Ca2HfNb3Ir4 (C222), at 4 GPa
functional: PET-OMat-S (machine-learned potential)
mean atomic volume: 20.7 A^3/atom

Sn4SiGe3 (R3m)
functional: DFT-r2SCAN
mean atomic volume: 28.5 A^3/atom

triclinic C10H16N2O2 (P-1), under 1 GPa pressure
functional: HSE06+D3
mean atomic volume: 7.6 A^3/atom
measured: C10H16N2O2 (P-1) at ambient pressure: volume 8.25 Å³/atom (150 K, diffraction)

tetragonal Ti2CrN3 (I4/mmm)
functional: LAK
mean atomic volume: 9.6 A^3/atom

hexagonal silicon(IV) sulfide (SiS2) (P6_322)
functional: DFT (LDA)
mean atomic volume: 26.9 A^3/atom
measured: SiS2 (I-42d): volume 21.34 Å³/atom (diffraction)

tetragonal Sc2VPO8 (I-4m2), under 6 GPa pressure
functional: DFT-PBEsol
mean atomic volume: 10.7 A^3/atom

orthorhombic CsAlSe2 (Immm), under 8 GPa pressure
functional: TPSS
mean atomic volume: 26.1 A^3/atom

MgAlInHfO6 (R3)
functional: r2SCAN+rVV10
mean atomic volume: 10.9 A^3/atom

Sc4PdCu2Ga (R-3m), -0.5% biaxial strain in the (11-20) plane
functional: DFT-PBEsol
mean atomic volume: 17.1 A^3/atom

Zr3Ni4Sb2As2 (I-42m)
functional: MACE-MPA-0 (machine-learned potential)
mean atomic volume: 18.9 A^3/atom

monoclinic C2H6Hg (P2_1/c)
functional: PET-OMat-S+D3(BJ) (machine-learned potential)
mean atomic volume: 10.6 A^3/atom

monoclinic W4Se5O3 (Cm)
functional: rev-vdW-DF2
mean atomic volume: 17.5 A^3/atom

K2TeCl4Br2 (I4/mmm)
functional: DFT-r2SCAN
mean atomic volume: 31.1 A^3/atom

monoclinic C5H4F2OS2 (C2/c)
functional: r2SCAN+rVV10
mean atomic volume: 12.5 A^3/atom

monoclinic La6AgAuO12 (C2/m), biaxial ε∥ = -3%, (001) plane
functional: MACE-MPA-0 (machine-learned potential)
mean atomic volume: 15.5 A^3/atom

trigonal RuCu2 (P-3m1)
functional: DFT-PBEsol
mean atomic volume: 12.3 A^3/atom